Mg<sub>3</sub>Cd<sub>2</sub>ZnSe<sub>6</sub> (space group P3m1), Cl substituting for Se (Cl<sub>Se</sub>) (next to 1 Mg and 3 Zn), 1 in 24 by r2SCAN meta-GGA (remark: doubtful: the moment doesn't fit the electron count, so bands are partly filled on this k-mesh) -> computed widest gap near the Fermi level 1.387 eV, computed gap between filled and empty levels 0.000 eV
Cd6S2SeTe3 (space group Cm), neutral Se-on-S antisite (site 2 of 2), 36-atom cell by DFT (PBEsol) -> computed widest gap near the Fermi level 0.349 eV, computed gap between filled and empty levels 0.349 eV
orthorhombic-II HfO<sub>2</sub>, Sn substituting for Hf (Sn<sub>Hf</sub>), 1 in 8 by HSE06 hybrid DFT -> computed widest gap near the Fermi level 4.365 eV, computed gap between filled and empty levels 4.365 eV [lab value: undoped HfO2 (phase not stated): band gap 6.0 eV]
Ba3V4O13 (space group C2/c) by DSH -> computed widest gap near the Fermi level 6.710 eV, computed gap between filled and empty levels 6.710 eV
Pb2Sn2S3Te (space group P-1), neutral Sn vacancy, 32-atom cell by HSE12s -> computed widest gap near the Fermi level 0.404 eV, computed gap between filled and empty levels 0.170 eV
BiSb<sub>2</sub>Te<sub>3</sub> (space group P-3m1), N substituting for Te (N<sub>Te</sub>) (next to 3 Sb), 1 in 18 by HSE06+D3(BJ) -> computed widest gap near the Fermi level 0.204 eV, computed gap between filled and empty levels 0.000 eV
Ag2SnGeBr6 (space group R3) by DD-r2SCANH -> computed widest gap near the Fermi level 3.167 eV, computed gap between filled and empty levels 3.167 eV
In5AlP2As4 (space group P1) by DFT (PBEsol) -> computed widest gap near the Fermi level 0.213 eV, computed gap between filled and empty levels 0.213 eV
Mg<sub>2</sub>CdHgTe<sub>4</sub> (space group I-4), neutral interstitial Te (Te<sub>i</sub>), 32-atom cell by HSE06 hybrid DFT -> computed widest gap near the Fermi level 1.201 eV, computed gap between filled and empty levels 1.201 eV
AgSbS2 (space group P-1), Cd substituting for Ag (2-fold site), 1 in 8 by r2SCAN meta-GGA -> computed widest gap near the Fermi level 1.368 eV, computed gap between filled and empty levels 0.000 eV [lab value: undoped AgSbS2 (miargyrite, monoclinic, Cc): band gap 1.72 eV (powder, diffuse reflectance spectroscopy)]
HfTiSSe3, sheet by HSE12 -> computed widest gap near the Fermi level 0.963 eV, computed gap between filled and empty levels 0.963 eV
ordered In<sub>0.375</sub>Al<sub>0.625</sub>P (space group R3m) by HSE06 hybrid DFT -> computed widest gap near the Fermi level 1.905 eV, computed gap between filled and empty levels 1.905 eV
wolframite-type ScTaO<sub>4</sub>, Cu substituting for Sc (Cu<sub>Sc</sub>), 1 in 4 by HSE06 hybrid DFT -> computed widest gap near the Fermi level 3.001 eV, computed gap between filled and empty levels 2.100 eV, net spin moment of the cell 2 μB, largest spin moment on one atom 1.127 μB
HfCl<sub>2</sub>Br<sub>2</sub> (space group P2/c), La substituting for Hf (La<sub>Hf</sub>), 1 in 6 by HSE06+D3(BJ) -> computed widest gap near the Fermi level 2.585 eV, computed gap between filled and empty levels 1.437 eV, net spin moment of the cell 1 μB, largest spin moment on one atom 0.446 μB
CsRbNa2Se2 (space group P4mm), neutral Rb vacancy, 24-atom cell by r2SCAN0 -> computed widest gap near the Fermi level 3.056 eV, computed gap between filled and empty levels 0.614 eV, net spin moment of the cell 1 μB, largest spin moment on one atom 0.462 μB
Ga<sub>2</sub>AlTe<sub>3</sub> (space group C2/m) by HSE06+D3(BJ) -> computed widest gap near the Fermi level 1.892 eV, computed gap between filled and empty levels 1.892 eV
Ni<sub>2</sub>SiO<sub>4</sub> spinel by BLYP -> computed widest gap near the Fermi level 1.010 eV, computed gap between filled and empty levels 1.010 eV
ZnO (space group F-43m), Ge substituting for Zn (Ge<sub>Zn</sub>), 1 in 16 by HSE06 hybrid DFT -> computed widest gap near the Fermi level 1.690 eV, computed gap between filled and empty levels 0.749 eV [lab value: undoped ZnO (zinc blende, F-43m): band gap 3.27 eV]
Sr<sub>4</sub>SnO<sub>6</sub> (space group R-3c), Ga substituting for Sn (Ga<sub>Sn</sub>), 1 in 4 by LC-ωPBE -> computed widest gap near the Fermi level 4.992 eV, computed gap between filled and empty levels 4.691 eV, net spin moment of the cell 1 μB, largest spin moment on one atom 0.167 μB
Bi<sub>3</sub>AsSe<sub>3</sub> (space group P2<sub>1</sub>/m), Te substituting for Se (Te<sub>Se</sub>) (site 1 of 3), 1 in 12 by HISS (remark: doubtful: the cells may differ in a second way, such as a distortion that only some of them made, so their differences needn't come from the stated change) -> computed widest gap near the Fermi level 0.938 eV, computed gap between filled and empty levels 0.938 eV
MgZnGa<sub>2</sub>Al<sub>2</sub>O<sub>8</sub> (space group Imm2) by HSE06 hybrid DFT -> computed widest gap near the Fermi level 5.425 eV, computed gap between filled and empty levels 5.425 eV
kesterite Cu<sub>2</sub>ZnSnSe<sub>4</sub> (space group I-4), Y substituting for Sn (Y<sub>Sn</sub>), 1 in 4 by HSE06 hybrid DFT (remark: doubtful) -> computed widest gap near the Fermi level 0.989 eV [lab value: undoped Cu2ZnSnSe4 (kesterite, I-4): band gap 1.0 eV (approximate value)]
Cd<sub>5</sub>ZnS<sub>2</sub>Se<sub>4</sub> (space group Cm), neutral antisite Se on the S sublattice (Se<sub>S</sub>) (site 2 of 2), 36-atom cell by r2SCANh -> computed widest gap near the Fermi level 1.863 eV, computed gap between filled and empty levels 1.863 eV
monoclinic Y2O3 (space group C2/m), H substituting for O (site 5 of 5), 1 in 18 by HSE06 hybrid DFT -> computed widest gap near the Fermi level 4.215 eV, computed gap between filled and empty levels 1.212 eV, net spin moment of the cell 1 μB, largest spin moment on one atom 0.038 μB [lab value: undoped Y2O3 (bixbyite, Ia-3): band gap 5.5 eV]